Computed values

## ScTaO3F2 in Cc, monoclinic
hybrid DFT (HSE06) results
calculated VBM–CBM gap: 5.28 eV

## germanium selenide in Cmc21, orthorhombic
r2SCAN+rVV10 results
mean atomic volume: 22.8 A^3/atom
measured: GeSe (Pnma): volume 22.91 Å³/atom (diffraction)

## RbSc(SeO3)2 in P63mc, hexagonal
r2SCAN, of the electrons alone, at long wavelengths results
RI: 1.767
birefringence δ: 0.225

## Mg8Mo5Pd7 in P4/mmm, tetragonal
DFT-PBEsol results
mean atomic volume: 15.5 A^3/atom